* Heusler Co2VGa: r²SCAN+rVV10 E_f -0.3 eV per atom [experiment: formation enthalpy = -113 kJ/mol, or -0.294 eV per atom (at 298 K, by direct synthesis calorimetry)]
* A15 Nb3Al: PBE E_f -0.2 eV per atom [experiment: formation enthalpy = -77 kJ/mol (powder, 298 K, Knudsen effusion vapour pressure)]
* B2 ScAl [Pm-3m]: PBEsol E_f -0.5 eV per atom
* shandite-type Co3Sn2S2: LDA E_f -0.5 eV per atom
* cubic ScPd [Pm-3m]: PBEsol E_f -0.9 eV per atom [experiment: formation enthalpy = -179 kJ/mol, or -0.926 eV/atom]
* orthorhombic SrZrO3 [Pnma]: rev-vdW-DF2 E_f -3.5 eV per atom [experiment: formation enthalpy = -1767.3 kJ/mol (298 K)]
* monoclinic Pb3BiV3O12 [Cc]: r²SCAN+rVV10 E_f -2.1 eV per atom
* Tl3AsS4 [Pnma]: r²SCANh E_f -0.4 eV per atom
* L21 Ni2VSn: r²SCAN+rVV10, corrected for spin-orbit coupling E_f -0.2 eV per atom
* rock salt SrSe: vdW-DF-cx E_f -2.1 eV per atom [experiment: formation enthalpy = -385.8 kJ/mol, or -1.999 eV/atom (298 K)]
* γ-Si3N4 [Fd-3m]: vdW-DF2 E_f -0.7 eV per atom [experiment: formation enthalpy = -776 kJ/mol (powder, oxide melt drop solution calorimetry)]
* hexagonal Ce2O3: PBEsol E_f -3.3 eV per atom [experiment: formation enthalpy = -435 kcal/mol, or -3.77 eV/atom (298 K, combustion calorimetry)]